According to r²SCAN, trigonal Be₂HfYSi₂ (P3̄m1) has a volume per atom of 16 Å³/atom.
At the r²SCAN level, monoclinic Ir₂GeSb (P2₁/m) shows a volume per atom of 17 Å³/atom.
According to r²SCAN, orthorhombic Pd₄Te (Fdd2) has a volume per atom of 17 Å³/atom.
According to r2SCAN+U, tetragonal Mg₃₆La₂O₃₉ (P4̄m2) has a volume per atom of 10 Å³/atom.
At the r2SCAN+rVV10 level, ilmenite-type CuVO3 (R-3) shows a volume per atom of 10 Å³/atom.
At the r²SCAN level, BaNb2O4 (Pbcn) shows a volume per atom of 14 Å³/atom.
At the r²SCAN level, rhombohedral GaInO₃ (R3c) shows a volume per atom of 11 Å³/atom. In the lab, GaInO3 (P63/mmc) shows a volume of 11.42 Å³/atom (diffraction).
According to r²SCAN, monoclinic RuHg₆Ag₁₆NaSi₈O₃₂ (C2) has a volume per atom of 14 Å³/atom.
At the r²SCAN level, hexagonal Sn₃CuHf₅ (P6₃/mcm) shows a volume per atom of 20 Å³/atom.
At the r²SCAN level, triclinic Ta₂₄Ba₅SiO₆₆ (P1) shows a volume per atom of 13 Å³/atom.
At the r²SCAN level, Ba3Ti14N21 (R3) shows a volume per atom of 13 Å³/atom.
According to r2SCAN0, CdPd7BrF15 (R3) has a volume per atom of 13 Å³/atom.
According to r2SCAN+U, tetragonal Nb₂TiO₆ (P4₂/mnm) has a volume per atom of 11 Å³/atom.
According to r²SCAN, Ruddlesden-Popper Fe₂Sr₃O₆ has a volume per atom of 14 Å³/atom.
According to r2SCAN+rVV10, monoclinic Bi₂AgCuK₄ (C2/m) has a volume per atom of 34 Å³/atom.
According to r²SCAN, trigonal Al₇Zn₂Ni₉ (P3̄1m) has a volume per atom of 12 Å³/atom.
At the HSE level, tetragonal Zn₄PSeSBr (I4̄) shows a volume per atom of 23 Å³/atom.
According to r2SCAN+rVV10, orthorhombic Ga₂Ba₃N₄ (Pnna) has a volume per atom of 18 Å³/atom. As measured, it has a volume of 18.23 Å³/atom (diffraction).
According to r²SCAN, KZnSiO2(BO3) (P65) (no spin) has a volume per atom of 18 Å³/atom.
At the r²SCAN level, tetragonal La₃₂CTe₂₃ (I4̄) shows a volume per atom of 32 Å³/atom.
According to r²SCAN, hexagonal Sn₃ZnZr₅ (P6₃/mcm) has a volume per atom of 21 Å³/atom.
At the r2SCAN+U level, ZnV7O16 (P-4) shows a volume per atom of 14 Å³/atom.
According to r²SCAN, RbSc4FeIrTe2 (P4/mmm) has a volume per atom of 26 Å³/atom.
According to HSE, rock-salt MgS (Fm-3m) has a volume per atom of 18 Å³/atom. As measured, it has a volume of 17.61 Å³/atom (diffraction).
At the r²SCAN level, rhombohedral Ni₁₅Sc₆Si₇ (R3m) shows a volume per atom of 13 Å³/atom.
According to HSE06+D3, triclinic HgBiF₈ (P1̄) has a volume per atom of 16 Å³/atom.
At the r²SCAN level, rhombohedral Zr₃₇N₃₈ (R3̄) shows a volume per atom of 12 Å³/atom.
According to r²SCAN, V4Pt2C3 (P-3m1) has a volume per atom of 11 Å³/atom.
At the r²SCAN level, orthorhombic BaTiO₄ (Pna2₁) shows a volume per atom of 16 Å³/atom.
According to r²SCAN, tetragonal Zr₂HfSi₄Se (I4̄m2) has a volume per atom of 18 Å³/atom.
According to r²SCAN, Ruddlesden–Popper V₃Sr₄O₁₀ has a volume per atom of 12 Å³/atom.
At the LDA level, trigonal PtIrNi (P3̄m1) shows a volume per atom of 13 Å³/atom.